Computed values

Compound & Symmetry & Case & Theory & Remark & Result & measured \\
\hline
TiN & P6$_3$/mmc & - & CHGNet 0.3.0 (machine-learned potential) & - & cell volume per atom 9.8 Å3/atom & TiN (Fm-3m): volume 9.51 Å³/atom (diffraction) \\
MnKSiO$_4$ & P1 & - & PBE+U & - & net spin moment 0.57 μB/atom & - \\
InCoNi & P6$_3$/mmc & - & WC & doubtful: it includes the strain energy of another functional's geometry & formation enthalpy 0.18 eV per atom & - \\
rock-salt LaSe & - & - & WC & - & formation enthalpy -2.04 eV per atom & formation enthalpy -398.5 kJ/mol (298 K) \\
Zr$_2$BiCsO$_6$ & P4/mmm & - & HSE06@PBE & - & computed band gap E$_g$ 3.52 eV & - \\
PbSnSe$_2$ & Pmn2$_1$ & fixed SnPbS$_2$ cell & rev-vdW-DF2 & - & average distance from each atom to its closest neighbor 2.800 Å; average distance from the Se site to its first coordination shell 2.950 Å & - \\
Pb3S2Se & P-3m1 & +1.5% uniaxial strain along [11-20], other dimensions held & DFT (PBEsol) & - & energy difference ΔE with respect to the unstrained lattice 1.681 meV/atom; uniaxial normal stress (compression negative) 1.402 GPa & - \\
ScAlN2 & P4/mmm & +4.5% shear strain between [100] and [001] & r2SCAN meta-GGA & - & hole effective mass m$_h$* harmonically averaged over directions 0.358 m_0; energy difference ΔE with respect to the unstrained lattice 13.81 meV/atom; shear stress σ$_s$ 9.825 GPa & - \\
HfSe2 & - & sheet & DFT (PBE) & - & hole effective mass m$_h$* harmonically averaged over directions 0.183 m_0 & - \\
InAlNa$_2$Si$_4$O$_{12}$ & C2 & biaxial ε$_∥$ = -1.2%, (001) plane & DFT (PBE) & - & a-axis length 9.689 Å; cell parameter along the b axis 8.836 Å; c lattice constant 5.403 Å; mass density 3.703 g/cm^3; average distance from each atom to its closest neighbor 1.742 Å; shortest Si–X distance (X in the first shell) 1.597 Å & - \\
MnLi$_2$F$_6$ & P$\bar{3}$1c & ferromagnetic order & PBE+U & - & net spin moment 0.33 μB/atom & - \\
Ge2CO2 & I-4m2 & - & PBE+D3(BJ) & - & c$_{11}$ 317.8 GPa; c$_{12}$ 2.26 GPa; c$_{13}$ 32.16 GPa; c$_{33}$ 40.62 GPa & - \\
PtCoAsI & P3m1 & - & DFT (PBE) & doubtful & c lattice constant 6.570 Å & - \\
ordered Sc$_{0.5}$In$_{0.5}$N & R$\bar{3}$m & - & HSEsol & - & computed direct band gap 3.428 eV & - \\
MgZn3S4 & P3m1 & -2.4% uniaxial strain along [0001] & DFT (PBE) & - & computed band gap E$_g$ 2.43 eV & Zn0.75Mg0.25S (alloy, P63mc): band gap 3.95 eV (film, 300 K, optical transmission) \\
MnAgCsO$_3$ & Cmcm & - & PBE+U & - & net spin moment 0.50 μB/atom & - \\
TiAgSc$_2$N$_4$ & P$\bar{6}$m2 & biaxial ε$_∥$ = -1%, (0001) plane & PET-OMAD-S (machine-learned potential) & - & energy difference ΔE with respect to the unstrained lattice 2.396 meV/atom; ⟨σ$_∥$⟩ (tension positive) -3.148 GPa & - \\
NiCo$_2$RuSi$_8$ & Cmmm & - & PET-OMat-S (machine-learned potential) & - & K$_0$ 160 GPa & - \\
Hf$_3$Al$_4$C$_6$ & R$\bar{3}$m & biaxial ε$_∥$ = +0.75%, (0001) plane & PET-OMat-S (machine-learned potential) & - & energy difference ΔE with respect to the unstrained lattice 1.959 meV/atom; ⟨σ$_∥$⟩ (tension positive) 3.434 GPa & - \\
MoSnS$_4$ & P$\bar{6}$m2 & - & PET-OMat-S+D3(BJ) (machine-learned potential) & - & cell volume per atom 19.6 Å3/atom & - \\
damiaoite (In$_2$Pt) & - & - & DFT (PBEsol) & - & c$_{44}$ 32.64 GPa & - \\
Al$_{10}$CoTa & R$\bar{3}$ & (0001) in-plane biaxial strain of -2.4%, no out-of-plane cell relaxation & DFT (PBEsol) & - & DOS within ~0.4 eV of E$_F$ 0.342 states/eV per atom; energy difference ΔE with respect to the unstrained lattice 14.76 meV/atom; ⟨σ$_∥$⟩ (tension positive) -6.878 GPa & - \\
Nb$_4$S$_3$Se$_3$Te$_2$ & P3m1 & - & DFT-LDA & - & DOS within ~0.4 eV of E$_F$ 0.788 states/eV per atom & - \\
ordered Sn$_{0.25}$Si$_{0.25}$Ge$_{0.5}$ & R3m & biaxial ε$_∥$ = +1%, (0001) plane & DFT (PBE) & - & cell volume per atom 26.2 Å3/atom & - \\